{"formula": "silver chromium diselenide", "sg": "P-3m1", "measured": "AgCrSe2 (R3m): smallest direct gap 0.84 eV (film, 100 nm, optical absorption edge)", "xc": "HSE06 hybrid DFT", "computed minimum vertical gap between the valence and conduction bands [eV]": 1.01}
{"formula": "Rb2BaSrCl6", "sg": "P21/c", "xc": "HSE06 hybrid DFT", "computed minimum vertical gap between the valence and conduction bands [eV]": 6.69, "computed E_gap with SO coupling [eV]": 6.67}
{"formula": "La3Co2O9 (lanthanum cobalt oxide)", "sg": "Cc", "xc": "r²SCAN+U", "computed minimum vertical gap between the valence and conduction bands [eV]": 0.81}
{"formula": "Ba4GaNbO8 (barium gallium niobium oxide)", "sg": "P21/c", "xc": "HSE06 hybrid DFT", "computed minimum vertical gap between the valence and conduction bands [eV]": 4.69, "computed E_gap with SO coupling [eV]": 4.68}
{"formula": "Sr2P7Cl", "sg": "C2/c", "xc": "HSE06 hybrid DFT", "computed minimum vertical gap between the valence and conduction bands [eV]": 2.66, "computed E_gap with SO coupling [eV]": 2.66}
{"formula": "NiC2N2H4S4", "sg": "P21/c", "xc": "HSE06 hybrid DFT", "computed minimum vertical gap between the valence and conduction bands [eV]": 3.23, "computed E_gap with SO coupling [eV]": 3.21}
{"formula": "BaCa2MoN4 (barium calcium molybdenum nitride)", "sg": "Pbca", "xc": "HSE06 hybrid DFT", "computed minimum vertical gap between the valence and conduction bands [eV]": 3.41, "computed E_gap with SO coupling [eV]": 3.41}
{"formula": "Sr2MnZrSe5 (strontium manganese zirconium selenide)", "sg": "Cmc21", "xc": "HSE06 hybrid DFT", "computed minimum vertical gap between the valence and conduction bands [eV]": 1.29}
{"formula": "KLiPuCl5", "sg": "C2/c", "xc": "HSE06 hybrid DFT", "computed minimum vertical gap between the valence and conduction bands [eV]": 3.54}
{"formula": "CaMnSn intermetallic", "sg": "P4/nmm", "xc": "HSE06 hybrid DFT", "computed minimum vertical gap between the valence and conduction bands [eV]": 0.49}
{"formula": "CuBeAsO4", "sg": "I-4", "xc": "r2SCAN meta-GGA", "computed minimum vertical gap between the valence and conduction bands [eV]": 0.82}
{"formula": "monoclinic strontium monoaluminate", "measured": "optical gap 6.5 eV (onset of fundamental absorption in VUV spectra), band gap 6.5 eV", "xc": "GW (G0W0@r²SCAN)", "computed minimum vertical gap between the valence and conduction bands [eV]": 7.41, "Z_VBM": 0.80, "quasiparticle weight at the conduction band minimum": 0.87, "computed E_gap with SO coupling [eV]": 7.33, "computed smallest direct gap including spin–orbit coupling (SOC) [eV]": 7.41}
{"formula": "Ag3SeF", "sg": "R3", "xc": "HSE06 hybrid DFT", "computed minimum vertical gap between the valence and conduction bands [eV]": 1.56, "computed E_gap with SO coupling [eV]": 1.18}
{"formula": "Ba2DyPaS6 (barium dysprosium protactinium sulfide)", "sg": "P21/c", "xc": "r²SCAN+rVV10", "remark": "4f levels left out", "computed minimum vertical gap between the valence and conduction bands [eV]": 2.28, "computed E_gap with SO coupling [eV]": 2.02, "computed smallest direct gap including spin–orbit coupling (SOC) [eV]": 2.05}
{"formula": "C16H22Br2N2", "sg": "P-1", "xc": "HSE06 hybrid DFT", "computed minimum vertical gap between the valence and conduction bands [eV]": 3.51, "computed E_gap with SO coupling [eV]": 3.37}
{"formula": "U2PuO6 (uranium plutonium oxide)", "sg": "Immm", "xc": "HSE06 hybrid DFT", "computed minimum vertical gap between the valence and conduction bands [eV]": 1.01}
{"formula": "CsEu2Cl5", "sg": "I4/mcm", "xc": "HSE06 hybrid DFT", "computed minimum vertical gap between the valence and conduction bands [eV]": 3.27}
{"formula": "mercury(II) bromide", "sg": "P-3m1", "measured": "HgBr2 (Cmc21): band gap 3.5 eV, band gap 3.5 eV (end member of Hg(BrxI1-x)2)", "xc": "HSE06 hybrid DFT", "computed minimum vertical gap between the valence and conduction bands [eV]": 2.82, "computed E_gap with SO coupling [eV]": 2.48, "computed smallest direct gap including spin–orbit coupling (SOC) [eV]": 2.68}
{"formula": "Cs2KPa2O7 (cesium potassium protactinium oxide)", "sg": "I4/mmm", "xc": "HSE06 hybrid DFT", "computed minimum vertical gap between the valence and conduction bands [eV]": 0.42}
{"formula": "C5H12AlN", "sg": "P21/c", "xc": "HSE06 hybrid DFT", "computed minimum vertical gap between the valence and conduction bands [eV]": 6.42, "computed E_gap with SO coupling [eV]": 6.32}
{"formula": "C15H13NiS4", "sg": "P-1", "xc": "r²SCAN+rVV10", "computed minimum vertical gap between the valence and conduction bands [eV]": 0.80}
{"formula": "CaPbBr4 (calcium lead bromide)", "sg": "C2/m", "xc": "HSE06 hybrid DFT", "computed minimum vertical gap between the valence and conduction bands [eV]": 4.10, "computed E_gap with SO coupling [eV]": 3.39, "computed smallest direct gap including spin–orbit coupling (SOC) [eV]": 3.47}
{"formula": "Ag8OF6", "sg": "R-3", "xc": "HSE06 hybrid DFT", "computed minimum vertical gap between the valence and conduction bands [eV]": 0.85, "computed E_gap with SO coupling [eV]": 0.70, "computed smallest direct gap including spin–orbit coupling (SOC) [eV]": 0.78}
{"formula": "Ag2In2Te3Se", "sg": "C2", "xc": "HSE06 hybrid DFT", "computed minimum vertical gap between the valence and conduction bands [eV]": 0.95, "computed E_gap with SO coupling [eV]": 0.76, "computed smallest direct gap including spin–orbit coupling (SOC) [eV]": 0.76}